Calculated properties

Within DFT (r2SCAN), Sc₃Rh₂Ag₃ (space group P6̄2m, hexagonal) (with the lattice vectors of Sc₃Co₂Ag₃) is found to have a bulk modulus B of 139 GPa.
C₃Br₅AuClN (space group P2₁/m, monoclinic) was studied in HSE06+D3 (remark: doubtful: the cell's symmetry or starting geometry may have kept it from a lower structure), where its theoretical band gap equals 3.83 eV.
Within DFT-PBEsol, Nb₂MnFeIr₂Al₂ (space group P4̄m2, tetragonal) (under biaxial strain of +1.5% in the (001) plane, other dimensions fixed) is found to have a N(E) within ~0.2 eV of EF of 0.278 states/eV per atom, a spin polarization ratio near the Fermi energy of 67.30 %, a largest atomic spin magnetic moment of 1.323 μB, a strain energy per atom of 9.207 meV per atom and an average in-plane normal stress (+ tensile, − compressive) of 7.294 GPa.
CoPS (space group P2₁/c, monoclinic) was studied in DFT (r2SCAN), where its V/N equals 13.4 Å³ per atom.
Within DFT (r2SCAN), Pt₅InGe (space group P4/mmm, tetragonal) is found to have a lattice parameter along the a axis of 3.991 Å, a lattice parameter c of 7.183 Å, a ρ of 16.88 g/cm³ and a mean nearest-neighbour distance of 2.604 Å.
Within hybrid DFT (HSE06), Zr₃W₂ (space group I4/mmm, tetragonal) ([001] axis strained uniaxially by +1.6%) is found to have a theoretical band gap of 0.00 eV.
Nb₈Cd (space group I4/mmm, tetragonal) was studied in DFT-PBEsol (remark: without LO-TO splitting), where its ω_max(Γ) equals 233 1/cm.
SrZrO3 (space group Cmcm) (+1.8% shear strain between [100] and [001]) was studied in hybrid DFT (HSE06), where its mean nearest-neighbour distance equals 2.189 Å, its min. O–1NN distance equals 2.088 Å and its maximum distance from O to its first-shell neighbors equals 2.098 Å.
Ti₄AlC₂N₃ (space group R3m, rhombohedral) was studied in DFT (r2SCAN), where its ρ equals 4.937 g/cm³, its mean nearest-neighbour distance equals 2.089 Å, its lattice parameter along the a axis equals 2.997 Å, its lattice parameter c equals 36.90 Å and its average distance from the Al site to its 6 nearest neighbors equals 2.062 Å.
Within DFT (r2SCAN), AgHg₂GaTe₄ (space group I4̄2m, tetragonal) (biaxially strained by -0.75% in the (001) plane) is found to have a V/N of 32.9 Å³ per atom.
Within PET-OMat-S (machine-learned potential), SmPdGe (space group Cmcm, orthorhombic) is found to have a bulk modulus B of 88 GPa.
CdSe (space group R-3m) was studied in HSE06+D3, where its ρ equals 5.700 g/cm³, its mean nearest-neighbour distance equals 2.633 Å, its lattice parameter along the a axis equals 4.422 Å, its lattice parameter c equals 19.75 Å and its average distance from the Se site to its 4 nearest neighbors equals 2.690 Å. Experiment gives CdSe (hexagonal, P63mc) a density of 5.67 g/cm³.
Within DFT-PBEsol, Li₃Au₈ (space group C2/m, monoclinic) is found to have a ΔEf of -0.35 eV atom⁻¹.
alpha-PbO2-type GeO₂ (biaxially strained by -3% in the (010) plane) was studied in PBEsol+D3(BJ), where its V/N equals 8.9 Å³ per atom. In experiments on unstrained GeO2 (P42/mnm), the volume is 9.23 Å³/atom (diffraction).
Within DFT (r2SCAN), PtPdNi₅ (space group Imm2, orthorhombic) is found to have a N(E) within ~0.2 eV of EF of 1.139 states/eV per atom, a spin polarization ratio near the Fermi energy of -74.73 % and a largest atomic spin magnetic moment of 0.843 μB.
Sc₂AsSb (space group R3̄m, rhombohedral) was studied in DFT (r2SCAN), where its V/N equals 22.9 Å³ per atom.